Y2CuS4 (space group I4/mmm) was studied in GGA-PBEsol, where its volume per atom equals 19.4 Å3/atom. Ta2Nb2WC5 (space group R-3m) (+1% biaxial strain in the (0001) plane) was studied in r²SCAN, where its volume per atom equals 11.2 Å3/atom. sillimanite (Al2SiO5) (+1.5% biaxial strain in the (100) plane) was studied in rigid-ion Morse (force field), where its volume per atom equals 10.2 Å3/atom. Measurements on unstrained Al2SiO5 (Pnma) find a volume of 10.35 Å³/atom (diffraction). ordered WS0.5Se1.5 (space group #187) (-1% uniaxial strain along [11-20]) was studied in PBE+D3(BJ), where its volume per atom equals 19.1 Å3/atom. Within GGA-PBE, Li2GeTeO6 (space group R3) (+2% biaxial strain in the (0001) plane) is found to have a volume per atom of 10.1 Å3/atom. SnGe (space group F-43m) was studied in PET-OMAD-S (machine-learned potential), where its volume per atom equals 28.5 Å3/atom. Within PBE+D3(BJ), Mo2SSe3 (space group P-3m1) (P-3m1 order with 5% unlike pairs) is found to have a volume per atom of 19.1 Å3/atom. Within PET-OMat-S (machine-learned potential), AgInV2O6 (space group #123) is found to have a volume per atom of 11.5 Å3/atom. V4C3N (space group #221) was studied in GGA-PBEsol, where its volume per atom equals 8.7 Å3/atom. Within PET-OMat-S (machine-learned potential), MnP-type cobalt monophosphide is found to have a volume per atom of 11.5 Å3/atom. When it is measured, the volume is 11.66 Å³/atom (diffraction). Pb4Sn3Se7 (space group #166) (R-3m order with 14% unlike pairs) was studied in DFT-LDA, where its volume per atom equals 26.7 Å3/atom. CsRbBr2 (space group R-3m) was studied in PBE+D3, where its volume per atom equals 48.1 Å3/atom. ReO3-type iron(III) fluoride (space group #221) (-0.8% biaxial strain in the (001) plane) was studied in PET-OMat-S (machine-learned potential), where its volume per atom equals 14.7 Å3/atom. As measured, unstrained FeF3 (R-3c) has a volume of 12.98 Å³/atom (diffraction). Within DFT-LDA, Co3N4 (space group Fd-3m) is found to have a volume per atom of 8.4 Å3/atom. Within rev-vdW-DF2, PbGe (space group #216) is found to have a volume per atom of 33.9 Å3/atom. wurtzite BeO (space group P63mc) (+1.2% biaxial strain in the (0001) plane) was studied in GGA-PBE, where its volume per atom equals 7.2 Å3/atom. In experiments on unstrained BeO (P63mc), the volume is 6.90 Å³/atom (diffraction). Sc3In2Ga3 (space group P-6m2) was studied in PW91, where its volume per atom equals 21.6 Å3/atom. Within SevenNet-0 (machine-learned potential), GeSi2O6 (space group #21) (-0.75% biaxial strain in the (001) plane) is found to have a volume per atom of 14.8 Å3/atom. Zr2CSn MAX phase (space group #194) (-0.75% biaxial strain in the (0001) plane) was studied in GGA-PBEsol, where its volume per atom equals 17.5 Å3/atom. AlCu (space group #221) was studied in EAM (force field), where its volume per atom equals 14.0 Å3/atom. As measured, AlCu (C2/m) has a volume of 14.03 Å³/atom (diffraction). Within MACE-MPA-0 (machine-learned potential), Y2MnSe4 (space group Fd-3m) is found to have a volume per atom of 28.3 Å3/atom. CoZrN2Cl (space group #22) (+3.6% biaxial strain in the (001) plane) was studied in MACE-MPA-0 (machine-learned potential) (remark: doubtful), where its volume per atom equals 15.2 Å3/atom. LiSbO2 (space group #99) (+1.6% uniaxial strain along [110]) was studied in DFT-LDA, where its volume per atom equals 13.7 Å3/atom. Within PET-OMat-S (machine-learned potential), LaSb2FeO6 (space group #146) (at 7.5 GPa) is found to have a volume per atom of 13.7 Å3/atom.